Computed values

| Crystal | Symmetry | System | lab value | Functional | Remark | Result |
|---|---|---|---|---|---|---|
| In₃GaN₄ (indium gallium nitride) | Pc, No. 7 | - | - | PBEsol | - | cell volume per atom 14.3 A^3/atom |
| BaSrTi₂O₆ (barium strontium titanium oxide) | P4mm, No. 99 | +3% (001) biaxial strain | - | rSCAN | - | electron effective mass 0.66 m_e |
| AlCu intermetallic | Pm3̄m, No. 221 | - | AlCu (C2/m): volume 14.03 Å³/atom (diffraction) | r2SCAN | - | cell volume per atom 12.9 A^3/atom |
| Mo1 S1 Se1 | - | nanosheet | - | PBEsol | - | a 3.203 angstrom; mean nearest-neighbour distance 2.435 angstrom; vertical height h between the lowest and highest atoms 3.225 angstrom; shortest bond length from Se to its first coordination sphere 2.512 angstrom; first-shell Se bond distance (max.) 2.512 angstrom |
| HfTi₃N₂ (hafnium titanium nitride) | Pmn2₁, No. 31 | - | - | PBEsol | - | cell volume per atom 12.8 A^3/atom |
| Ti2CrCN2 | P-3m1 | - | - | PBEsol | - | magnetization M 0.37 μB/atom |
| SrCa₃F₈ (strontium calcium fluoride) | Pm3̄m, No. 221 | +2% uniaxial deformation along [111] | - | PBEsol | without LO-TO splitting | top zone-centre optical mode 390 cm⁻¹ |
| Ga1 Se1 Te1 Tl1 | R3m, No. 160 | - | - | LDA | without LO-TO splitting | top zone-centre optical mode 239 cm⁻¹ |
| SnGe3S2Se2 | Pm | -1.6% biaxial strain in the (001) plane | - | rev-vdW-DF2 | - | strain energy 3.641 meV atom⁻¹; mean in-plane stress (negative in compression) -1.512 GPa |
| Ba₂CeZrO₆ (barium cerium zirconium oxide) | P4/mmm, No. 123 | - | - | LDA (VWN) | - | computed minimum direct energy gap 2.409 eV |
| Mg2 S1 Se1 | P4̄m2, No. 115 | +2% biaxial strain in (001), no Poisson relaxation | - | MACE-MPA-0+D3(BJ) (machine-learned potential) | - | strain energy 6.872 meV atom⁻¹; mean in-plane stress (negative in compression) 2.169 GPa |
| L12 Pt₃Ga | - | [001] axis strained by +4.5%, remaining dimensions unchanged | - | PBE | doubtful | strain energy 26.35 meV atom⁻¹ |
| Ta₅Nb intermetallic | P2/m, No. 10 | -1.2% uniaxial deformation along [001] | - | PET-MAD-S 1.6 (machine-learned potential) | - | cell volume per atom 18.1 A^3/atom |
| ScInO₃ (scandium indium oxide) | C2/m, No. 12 | - | - | SevenNet-0+D3(BJ) (machine-learned potential) | - | lowest zone-center optical phonon frequency (negative if imaginary) 50.24 cm⁻¹ |
| Nb1 O6 Sb1 Ti1 | P1̄, No. 2 | -0.5% (001) biaxial strain | - | r2SCAN | - | cell volume per atom 12.2 A^3/atom |
| CuAu-type MgIn | - | - | - | AM05 | without LO-TO splitting | top zone-centre optical mode 214 cm⁻¹ |